DFT results

| Compound | Symmetry | System | Method | Remark | Result | lab value |
|---|---|---|---|---|---|---|
| Sr₄CrFeO₆ (strontium chromium iron oxide) | C2/m, monoclinic | +1.6% uniaxial strain parallel to [001] | vdW-DF2 | doubtful: the gap is so narrow that the bands may be crossed or inverted | calculated E_g 0.0 eV | - |
| ZrTaSTe3 | P3m1 | +3% biaxial strain in the (0001) plane, other dimensions held | r2SCAN+D3(BJ) | - | nearest-neighbor distance averaged over all atoms 2.763 Å; shortest center-to-vertex distance in the Te coordination polyhedron 2.846 Å; longest Te–X distance (X = first-shell neighbor) 2.884 Å | - |
| TiAgB (titanium silver boride) | P3̄m1, trigonal | - | HSE06 hybrid DFT | - | calculated E_g 0.0 eV | - |
| La-Ir-Sn compound LaIrSn₂ | Cmcm, orthorhombic | - | DFT (PBEsol) | - | N(E) within ~0.2 eV of E_F 0.471 states/eV per atom | - |
| B1 CdO | - | ε_biax = +1.6% in the (001) plane | DFT (PBEsol) | - | V/N 13 Å³/atom | unstrained CdO (Fm-3m): volume 12.94 Å³/atom (diffraction) |
| Re-Fe compound Re₅Fe₃ | Cmmm, orthorhombic | - | DFT (PBEsol) | - | polycrystalline shear modulus in the Voigt-Reuss-Hill approximation 172.4 GPa; Young's modulus E in the Hill approximation 446.2 GPa; Poisson's ratio (Hill) 0.294; speed of sound (longitudinal, polycrystalline) 5.781 km/s; speed of sound (shear waves, polycrystal) 3.123 km/s; Debye temperature (elastic) 442.5 K | - |
| InV₄C₂As | P6̄m2, hexagonal | - | r2SCAN meta-GGA | - | V/N 13 Å³/atom | - |
| Lu₂Ni₂O₇ (lutetium nickel oxide) | Fd3̄m, cubic | - | r2SCAN meta-GGA | - | elastic tensor component C44 131.1 GPa; speed of sound (shear waves, polycrystal) 3.841 km/s; Debye temperature (elastic) 583.5 K | - |
| Sc-Ir-Al compound Sc₂Ir₂Al | Immm, orthorhombic | - | PET-OMat-S (machine-learned potential) | - | polycrystalline shear modulus in the Voigt-Reuss-Hill approximation 44.16 GPa; Young's modulus E in the Hill approximation 119.8 GPa; Poisson's ratio (Hill) 0.357; speed of sound (longitudinal, polycrystalline) 4.624 km/s; speed of sound (shear waves, polycrystal) 2.183 km/s; Debye temperature (elastic) 279.2 K | - |
| La₅Y₃Sb₈ (lanthanum yttrium antimonide) | R3̄m, rhombohedral | ε_biax = +2.25% in the (0001) plane | DFT (PBEsol) | - | strain energy 7.744 meV atom⁻¹; mean in-plane normal stress in the tension-positive convention 1.790 GPa | - |
| U2NiZnSn2 | P-6m2 | +3% biaxial strain in the (0001) plane, other dimensions held | WC | - | N(E) within ~0.2 eV of E_F 1.407 states/eV per atom; spin polarisation in the vicinity of the Fermi level 35.88 %; largest local spin magnetic moment μ_spin 2.091 Bohr magnetons | - |
| C14H12N2S4 | P-1 | - | r2SCAN+D3(BJ) | doubtful | electron effective mass 2.19 m_e | - |
| MgVSe2 | C2/m | - | HSE06 hybrid DFT | - | formation enthalpy -1.4 eV per atom | - |
| Ti-Au compound TiAu₃ | Pmmn, orthorhombic | - | EAM (force field) | - | V/N 18 Å³/atom | - |
| C₁₈H₁₆S₂ | P2₁/c, monoclinic | P = 4.5 GPa | HSE06+D3(BJ) | doubtful | directionally averaged hole effective mass (harmonic mean) 2.371 m_e | - |
| MnRaTeO₆ | P312, trigonal | P = 6 GPa | AK13 | - | electron effective mass 1.35 m_e | - |